Calculated properties

compound  symmetry  case  functional  atomic volume [Å³/atom]  experiment
NaAlTe2 (sodium aluminum telluride)  P-3m1  -  DFT (r2SCAN)  27  -
LiY2AuO2Te2  P-4m2  +1.6% uniaxial strain along [100]  DFT-PBEsol  19  -
B2 PdCu  Pm-3m  at 16 GPa  MEAM (force field)  12  PdCu (Pm-3m) at ambient pressure: volume 13.34 Å³/atom (diffraction)
YAgTe2 (yttrium silver telluride)  P212121  -  vdW-DF2  33  -
ordered Cd0.75Hg0.25S0.75Te0.25  Cm  -  hybrid DFT (HSE06)  28  -
intermetallic LiMgLaPd2  I-4m2  -0.8% uniaxial strain along [100]  DFT (r2SCAN)  20  -
intermetallic FePtNi10  C2/m  -1.6% uniaxial strain along [010]  DFT (r2SCAN)  11  -
La2YLuO6 (lanthanum yttrium lutetium oxide)  P-6m2  -  PBE0  20  -
Al2CO  P-4m2  -  PET-OMAD-S (machine-learned potential)  11  -
ordered Cs0.5K0.5TlPb  P4mm  -  HISS  40  -
ordered Ba0.5Ca0.5ZnGa  P-3m1  -  hybrid DFT (HSE06)  25  -
ordered Hf0.5Ti0.5B2  Immm  -  hybrid DFT (HSE06)  9  -